## Hf3Ni (space group Cmcm)
BEEF-vdW results
density of states within about 0.2 eV of the Fermi level: 1.154 states/eV per atom

## GaTlSTe (space group P3m1, no. 156)
vdW-DF3-opt1 results
density of states within about 0.2 eV of the Fermi level: 0.141 states/eV per atom

## TcCaF₆ (space group R3̄, no. 148), -1% biaxial strain in the (0001) plane
HLE17 results
remark: doubtful: the average over energy may be far from the value at the Fermi level itself, and can even change the other way
density of states within about 0.2 eV of the Fermi level: 2.011 states/eV per atom

## Zr2GeC MAX phase (space group P63/mmc), +1.5% biaxial strain in the (0001) plane
DFT-HSE06 results
density of states within about 0.2 eV of the Fermi level: 0.295 states/eV per atom
energy relative to the unstrained cell: 6.765 meV/atom
mean in-plane stress, positive in tension: 4.250 GPa

## AuCo₄Ta (space group F4̄3m, no. 216), spins alternating (001) planes
DFT-r2SCAN results
density of states within about 0.2 eV of the Fermi level: 0.665 states/eV per atom
largest spin moment on one atom: 1.154 μB
energy relative to the ferromagnetic start: 162.5 meV per Co atom

## InV₂FeN (space group P4/mmm, no. 123), on the lattice of FeCo2InN
DFT-r2SCAN results
density of states within about 0.2 eV of the Fermi level: 0.664 states/eV per atom
spin polarisation near the Fermi level: -32.73 %
shear modulus (Hill average): 113.4 GPa
Young's modulus (Hill average): 299.6 GPa
elastic constant C11: 465.3 GPa
elastic constant C12: 212.6 GPa

## TiErSi (space group P4/nmm, no. 129), +2.4% biaxial strain in the (110) plane
DFT-r2SCAN results
remark: doubtful: the cell isn't fully relaxed
density of states within about 0.2 eV of the Fermi level: 1.478 states/eV per atom
spin polarisation near the Fermi level: -52.12 %
largest spin moment on one atom: 2.998 μB
energy relative to the unstrained cell: -109.7 meV/atom
mean in-plane stress, positive in tension: 5.184 GPa
experimental value: TiErSi (P4/nmm): ordered moment 8.4 μB (for Er, give or take 0.5, at 2 K, by neutron diffraction, on a powder)

## Mn₂Co₃Fe₃ (space group Fmmm, no. 69)
DFT-HSE06 results
density of states within about 0.2 eV of the Fermi level: 0.256 states/eV per atom
spin polarisation near the Fermi level: -13.06 %
largest spin moment on one atom: 3.688 μB

## CsDySe₂ (space group R3̄m, no. 166), on the lattice of DyTlSe2
DFT-HSE06 results
remark: doubtful: the run may have ended in a false, metastable or unconverged electronic or spin state
density of states within about 0.2 eV of the Fermi level: 0.723 states/eV per atom
spin polarisation near the Fermi level: -100 %

## Cu₃ZrS₄ (space group P4̄3m, no. 215)
rev-vdW-DF2 results
density of states within about 0.2 eV of the Fermi level: 1.039 states/eV per atom

## MgHg2SeTe2 (space group Immm)
MVS results
density of states within about 0.2 eV of the Fermi level: 0.223 states/eV per atom

## Cu₈Ge (space group I4/mmm, no. 139)
DFT (LDA) results
density of states within about 0.2 eV of the Fermi level: 0.279 states/eV per atom